crystal & symmetry & case & method & remark & result & expt. \\
\hline
Rb2CrH5 & P4/mmm & neutral Cr vacancy, 32-atom cell & r²SCAN & not the ground state & computed largest gap near E_F 1.464 eV; computed energy separation between the highest filled and lowest empty states 0.110 eV & - \\
Cs2 Cu1 K2 Rb1 Sb2 & R-3m, #166 & neutral vacant rubidium site (Va_{Rb}), 32-atom cell & vdW-DF2 & - & computed largest gap near E_F 0.863 eV; computed energy separation between the highest filled and lowest empty states 0.000 eV & - \\
SrY2O4 & Fd-3m & Lu substituting for Y, 1 in 8 & r²SCAN+D3(BJ) & - & computed largest gap near E_F 4.198 eV; computed energy separation between the highest filled and lowest empty states 4.198 eV & undoped SrY2O4 (Pnma): band gap = 6.1 eV (vacuum-ultraviolet reflectance) \\
Bi2O2Se & I4/mmm & Co substituting for Bi, 1 in 10 & HSE06 & - & computed largest gap near E_F 1.173 eV; computed energy separation between the highest filled and lowest empty states 1.173 eV; net magnetic moment of the simulation cell (spin only) 2 Bohr magnetons; largest on-site spin moment 1.898 Bohr magnetons & - \\
Ac2FeN3 & Immm & Ti substituting for Fe, 1 in 6 & HISS & - & computed largest gap near E_F 0.847 eV; computed energy separation between the highest filled and lowest empty states 0.847 eV; largest on-site spin moment 2.805 Bohr magnetons & - \\
SrAgTeF & P4/nmm & P substituting for Te, 1 in 8 & HSE06 & - & computed largest gap near E_F 1.796 eV; computed energy separation between the highest filled and lowest empty states 0.000 eV; largest on-site spin moment 0.305 Bohr magnetons & - \\
Ca2GeO4 & Fddd & B substituting for Ge, 1 in 4 & LDA & - & computed largest gap near E_F 3.174 eV; computed energy separation between the highest filled and lowest empty states 0.035 eV & - \\
perovskite KVF3 & - & - & r²SCAN & not the ground state & computed largest gap near E_F 1.606 eV; computed energy separation between the highest filled and lowest empty states 1.606 eV & - \\
Ba3 O9 W2 & R-3c, #167 & sodium dopant on a barium site (Na_{Ba}), 1 in 6 & GGA-PBEsol & - & computed largest gap near E_F 3.576 eV; computed energy separation between the highest filled and lowest empty states 0.000 eV & - \\
Ba2MnAs2O8 & P-1 & - & r²SCAN+rVV10 & doubtful: it relaxed to a cell whose proportions differ from the given one's by over 8% & computed largest gap near E_F 2.061 eV; computed energy separation between the highest filled and lowest empty states 2.061 eV & - \\
Al3 P2 Sb1 & Imm2, #44 & - & HSE06 & - & computed largest gap near E_F 1.381 eV; computed energy separation between the highest filled and lowest empty states 1.381 eV & - \\
Ba2 O6 Ru1 Sc1 & Fm-3m, #225 & neutral barium self-interstitial (Ba_{i}), 30-atom cell & r²SCANh & not the ground state; doubtful & computed largest gap near E_F 0.884 eV & - \\
chalcopyrite AgInS2 & I-42d, #122 & sodium dopant on a silver site (Na_{Ag}), 25% Na & SCAN0 & - & computed largest gap near E_F 2.716 eV; computed energy separation between the highest filled and lowest empty states 2.716 eV & undoped AgInS2 (chalcopyrite, I-42d): band gap = 1.87 eV (300 K) \\
CdRh2O4 & Fd-3m & neutral Rh-on-Cd antisite, 28-atom cell & PBEsol+SOC & - & computed largest gap near E_F 0.213 eV; computed energy separation between the highest filled and lowest empty states 0.213 eV & - \\
Ge2 Hf1 O8 Si1 & C2/m, #12 & - & HSE06 & - & computed largest gap near E_F 4.363 eV; computed energy separation between the highest filled and lowest empty states 4.363 eV & - \\
Al2 Te4 Zn1 & I-4, #82 & lead dopant on an aluminum site (Pb_{Al}) (site 2 of 2), 1 in 10 & GGA-PBEsol & - & computed largest gap near E_F 1.026 eV; computed energy separation between the highest filled and lowest empty states 0.000 eV & - \\
Hg1 S2 Tl4 & P-1, #2 & arsenic dopant on a sulfur site (As_{S}), 1 in 10 & HSE06 & - & computed largest gap near E_F 0.457 eV; computed energy separation between the highest filled and lowest empty states 0.000 eV & - \\
LiNbO3-type MgTiO3 & - & tin dopant on a titanium site (Sn_{Ti}), 1 in 8 & HISS & - & computed largest gap near E_F 6.041 eV; computed energy separation between the highest filled and lowest empty states 6.041 eV & undoped MgTiO3 (geikielite, R-3): band gap = 3.7 eV \\
Na2 O6 Te1 Ti1 & R3, #146 & nitrogen dopant on an oxygen site (N_{O}) (site 2 of 2), 1 in 18 & HSE06 & - & computed largest gap near E_F 2.521 eV; computed energy separation between the highest filled and lowest empty states 2.521 eV; net magnetic moment of the simulation cell (spin only) 1 Bohr magnetons; largest on-site spin moment 0.725 Bohr magnetons & - \\
K4 Sb2 Zn1 & R-3m, #166 & silver dopant on a zinc site (Ag_{Zn}), 1 in 4 & r²SCAN0 & doubtful: differences from other cells or methods may come from unequal k-meshes, smearings or other settings & computed largest gap near E_F 1.164 eV; computed energy separation between the highest filled and lowest empty states 1.164 eV & - \\
Cd3 Hg1 Mg2 Te6 & P-4m2, #115 & - & M05-2X & - & computed largest gap near E_F 3.792 eV; computed energy separation between the highest filled and lowest empty states 3.792 eV & - \\
Mg2 S4 Se1 Zn3 & Cm, #8 & neutral vacant sulfur site (Va_{S}) (site 4 of 4), 30-atom cell & r²SCAN & - & computed largest gap near E_F 2.342 eV; computed energy separation between the highest filled and lowest empty states 2.342 eV & - \\
ordered In0.75Ga0.25N & I-42m, #121 & - & HSE06 & - & computed largest gap near E_F 0.980 eV; computed energy separation between the highest filled and lowest empty states 0.980 eV & - \\
Cr1 H6 Rb3 & Fm-3m, #225 & strontium dopant on a rubidium site (Sr_{Rb}) (12-fold site), 1 in 12 & DSH & doubtful: the k-mesh, or the interpolation on it, may be too coarse & computed largest gap near E_F 4.577 eV & - \\